AgAlSe2 (P-4m2), +1.2% biaxial strain in the (001) plane by MACE-MPA-0+D3(BJ) (machine-learned potential) -> volume 24.4 Å³/atom; vs experiment: unstrained AgAlSe2 (I-42d): volume = 23.83 Å³/atom (diffraction)
HfPt₂Se₆ (P3̄m1, #164), at 8 GPa by rVV10 -> volume 20.6 Å³/atom